Simulation summary

Q: What does r2SCAN meta-GGA give for Ca3Pd15Ag2 in Cmmm?
A: The heat of formation is -0.3 eV per atom.

Q: What does r2SCAN meta-GGA give for wadeite-type Rb2TiSi3O9?
A: The heat of formation is -3.0 eV per atom.

Task: estimate the derived from HSE06, and from a hydrogen-like model (on r²SCAN+rVV10's band mass), and from the study of a defect (r²SCAN+rVV10, against HSE06's band edges) result for Cu incorporated on the Ge sublattice in GeMo2Te4Cl2 in P-3m1, no. 164.
Answer: ionized Cu impurity formation energy for E_F at the top of the valence band -1.00 eV

Task: estimate the r2SCAN meta-GGA result for beta-sodium gallate.
Answer: self-trapping energy of the hole polaron 0.68 eV and STH level depth 1.85 eV

Task: estimate the HSEsol result for Ag15MgCd8AlGe7Se32 in P1, no. 1.
Answer: computed band gap 0.9 eV

Q: What does r2SCAN meta-GGA give for Mg3AsN in Pnma, no. 62?
A: The total magnetic moment per atom is 0.0 μB per atom.

Task: estimate the r2SCAN meta-GGA result for TiW8Si in Cmmm.
Answer: computed band gap 0.0 eV

Q: What does HSE06 hybrid DFT give for chalcopyrite cadmium silicon arsenide in I-42d, no. 122?
A: The computed E_g (direct) is 1.44 eV.
When it is measured, the band gap is 1.51 eV (chalcopyrite).

Task: estimate the HSE06 hybrid DFT result for lithium indium oxide (LiInO2) in R-3m, no. 166.
Answer: computed band gap 4.0 eV
Experimentally, LiInO2 (tetragonal, I41/amd) has a band gap of 4.0 eV (powder, UV-vis diffuse reflectance).

Q: What does r2SCAN meta-GGA give for TlBaF5 in R-3, no. 148?
A: The B_0 is 66 GPa.

Q: What does r2SCAN meta-GGA give for Pb4TiIr3O14 in R-3m, no. 166?
A: The volume per atom is 12 Å3/atom.

Task: estimate the r²SCAN+rVV10 result for Rh2GaAs in Pmc21.
Answer: computed band gap 0.0 eV

Q: What does r2SCAN meta-GGA give for the (001) surface plane of W2ReGa in P4/nmm, no. 129?
A: The E_vac − E_F is 3.6 eV.

Q: What does r2SCAN meta-GGA give for CsHf3N4 in P-6m2, no. 187?
A: The heat of formation is -1.5 eV per atom.

Q: What does r2SCAN meta-GGA give for lambda-tantalum(V) oxide in Pbam, no. 55?
A: The B_0 is 202 GPa.

Task: estimate the r²SCAN+rVV10 result for a neutral O vacancy in CsAsO3 in P2_1/c, no. 14 (O-rich chemical potentials).
Answer: E_f 1.9 eV

Q: What does r2SCAN meta-GGA give for manganese arsenide (MnAs) in P6_3/mmc, no. 194?
A: The modulus of rigidity is 42 GPa and the Young's modulus E is 107 GPa.

Task: estimate the r2SCAN meta-GGA result for Mn2FeNiB4 in P-1, no. 2.
Answer: heat of formation -0.3 eV per atom

Q: What does r2SCAN meta-GGA give for Zr5H6S4 in I4/mmm?
A: The modulus of rigidity is 38 GPa and the Young's modulus E is 103 GPa.

Task: estimate the r2SCAN meta-GGA result for Ni3Pt13Cu2 in P31m, no. 157.
Answer: heat of formation -0.1 eV per atom

Task: estimate the r2SCAN meta-GGA result for Ba2Al(PO4)2(OH) in P21/m.
Answer: total magnetic moment per atom 0.0 μB per atom

Q: What does r2SCAN meta-GGA give for MgZn2O3 in Immm, no. 71?
A: The heat of formation is -2.0 eV per atom.

Task: estimate the r2SCAN meta-GGA result for Ir2GeSb in P21/m.
Answer: computed band gap 0.0 eV

Task: estimate the r2SCAN meta-GGA result for LuAP (LuAlO3) in Ia-3, no. 206.
Answer: total magnetic moment per atom 0.0 μB per atom